HgZnPI [Pmm2]; DFT-PBEsol; a 4.111 Å; cell parameter along the b axis 4.428 Å; c-axis lattice parameter 6.167 Å; ρ<sub>calc</sub> 6.270 g/cm^3; mean NN distance 2.464 Å; minimum first-shell distance around Zn 2.320 Å
C<sub>2</sub>SiTi [P6<sub>3</sub>mc], pressure: 12 GPa; CHGNet 0.3.0 (machine-learned potential) (remark: without LO-TO splitting); highest-frequency Γ mode without LO–TO splitting 803 cm-1
STaTe [P-6m2]; rev-vdW-DF2; formation energy per atom -0.70 eV per atom
LiF (lithium fluoride) [Fm-3m]; DFT-PBE; mean clamped-ion dielectric constant 2.042; long-wavelength refractive index n<sub>∞</sub> averaged over polarisation directions 1.429; n<sub>e</sub> − n<sub>o</sub> 0.000 [lab value: electronic permittivity = 1.92 (rocksalt, long-wavelength electronic), refractive index = 1.39 (at 580 nm)]
C<sub>7</sub>Hf<sub>2</sub>Ta<sub>5</sub> [I4/mmm], under uniaxial strain of +1% in the [110] direction; DFT-PBE; mean atomic volume 11.6 Å³ per atom
GeO<sub>4</sub>Ti [P312], (0001)-plane biaxial strain: +0.5%; AM05; m<sub>e</sub>* 1.68 mₑ
neighborite (sodium magnesium fluoride); DFT (LDA); formation energy per atom -3.68 eV per atom [lab value: formation enthalpy = -1702 kJ/mol, or -3.527 eV/atom (powder, 298 K, precipitation calorimetry)]
NbO<sub>5</sub>Ta [Pmc2<sub>1</sub>], (010)-plane biaxial strain: -1.5%; DFT-PBE; m<sub>e</sub>* 0.79 mₑ
AsB<sub>3</sub>P<sub>2</sub> [I-4m2], +1% strain along [100], no Poisson relaxation; MACE-MPA-0+D3(BJ) (machine-learned potential) (remark: without LO-TO splitting); highest-frequency Γ mode without LO–TO splitting 587 cm-1
wurtzite aluminum antimonide, strained +1.5% in shear between [11-20] and [0001]; PET-MAD-S 1.6 (machine-learned potential); E<sub>strained</sub> − E<sub>unstrained</sub> 0.526 meV/atom; τ 0.354 GPa
MgTiO<sub>3</sub> (magnesium metatitanate) [R-3], lattice fixed to that of MgSiO<sub>3</sub>; DFT (r2SCAN); calculated min. direct gap 4.350 eV [lab value: unstrained MgTiO3 (geikielite, R-3): band gap = 3.7 eV]
ZnHfF6 [Fm-3m], -3.6% biaxial strain in the (110) plane; PET-OMat-S (machine-learned potential); E<sub>strained</sub> − E<sub>unstrained</sub> 18.19 meV/atom; mean in-plane normal stress in the tension-positive convention -5.140 GPa